formula; space group; system; theory; remark; result; observed
KLaNb₂O₆; P4/mmm, no. 123; -; PBE; -; "a 4.072 Å; c lattice constant 8.046 Å; ρ_calc 5.723 g/cm^3; mean distance to the closest neighbouring atom 2.183 Å"; -
W₂Se₃Te; P3m1, no. 156; biaxial ε_∥ = +1%, (0001) plane; optB88-vdW; -; atomic volume 23.1 Å^3/atom; -
rutile GeO₂; P4₂/mnm, no. 136; [001] axis strained uniaxially by +0.75%; GW (G0W0 from PBEsol); -; calculated electronic band gap 3.56 eV; unstrained GeO2 (rutile, P42/mnm): band gap 4.68 eV (10 K, optical absorption)
LiSrN; P4₂/mmc, no. 131; -; PBE; -; calculated lowest direct bandgap 0.822 eV; -
Na4Cl3Br; I4/mmm; -; PBEsol+D3(BJ); -; harmonic average of the effective mass of holes over crystal directions 1.780 m_0; -
CdHgSe₂; P-4m2, no. 115; -; PBEsol; -; lowest q = 0 optical phonon frequency ν_opt (minus sign if imaginary) 25.74 1/cm; -
NaMnO₂; P-1, no. 2; -; PBE; doubtful; m_e* 2.28 m_0; -
Ni₂AgAl; Fm-3m, no. 225; -; PBEsol; -; lowest q = 0 optical phonon frequency ν_opt (minus sign if imaginary) 172.0 1/cm; -